Computed values

crystal  symmetry  system  method  remark  result  expt.
SrCaFe2O6  No. 123  -  PBE  -  largest spin moment on one atom 2.871 μB  -
NaLi5Bi2  P3m1  -  PBEsol  -  formation energy -0.5 eV per atom  -
NiCo2Se4  No. 227  on the lattice of NiCo2S4  PBEsol  -  density of states within about 0.4 eV of the Fermi level 0.328 states/eV per atom  -
silver (Ag)  No. 166  -  SCC-DFTB (tight binding)  -  density of states within about 0.2 eV of the Fermi level 0.350 states/eV per atom; mean Fermi velocity 10.95 10⁵ m/s; energy relative to the P63/mmc structure 0.88 meV/atom  -
RbAlO2  Fd-3m  +3% biaxial strain in the (110) plane  PBE  doubtful  hole mass (harmonic mean over directions) 1.530 m_e; energy relative to the unstrained cell 16.51 meV/atom  -
Pb2SSe  -  sheet  vdW-DF-cx  doubtful  hole mass (harmonic mean over directions) 0.169 m_e  -
Cs4SeS4  No. 215  +3% biaxial strain in the (111) plane  PET-MAD-S 1.6 (machine-learned potential)  -  volume 39 Å³ per atom  -
Ga5AlAs6  No. 156  +1.6% uniaxial strain along [1-100], other dimensions held  PBE  -  mean distance to the nearest neighbour 2.500 Å; shortest distance from Al to its first shell of neighbours 2.489 Å; longest distance from Al to its first shell of neighbours 2.512 Å  -
4H-silicon carbide  -  -1% biaxial strain in the (11-20) plane  PBEsol  -  lattice constant a 3.059 Å; lattice constant c 9.981 Å; density 3.269 g/cm³; mean distance to the nearest neighbour 1.872 Å; shortest distance from Si to its first shell of neighbours 1.871 Å; longest distance from Si to its first shell of neighbours 1.881 Å  unstrained SiC (4H, P63mc): a = 3.073, c = 10.053 Å (300 K, X-ray diffraction), density = 3.22 g/cm³ (298 K, from lattice parameters)
orthorhombic MgGeN2  Pna21  -  PET-OMAD-S (machine-learned potential)  -  volume 12 Å³ per atom  -
beta-quartz silica  -  -  AM05  -  theoretical smallest direct gap 5.871 eV  SiO2 (P42/mnm): optical gap = 8.75 eV (single crystal, 290 K, optical absorption threshold)
Co2ZrSi2  No. 139  -  PBEsol  -  resistivity times mean free path, ρλ (along c) 8.276 10⁻¹⁶ Ω m²  -
Sn4SeTe3  No. 123  -1.5% biaxial strain in the (001) plane  PET-OMat-S (machine-learned potential)  without LO-TO splitting  highest zone-center phonon 111 cm⁻¹  -
CaHfNi2C2  No. 115  -  AM05  -  density of states within about 0.2 eV of the Fermi level 0.494 states/eV per atom  -
beta-silicon nitride  -  +1.2% biaxial strain in the (0001) plane  MACE-MPA-0+D3(BJ) (machine-learned potential)  -  lowest optical phonon at the zone centre (negative if imaginary) 182.7 cm⁻¹  -
MnFeTe2  P-3m1  +1% uniaxial strain along [0001]  LDA  doubtful  density of states within about 0.2 eV of the Fermi level 0.634 states/eV per atom; spin polarisation near the Fermi level 1.05 %  -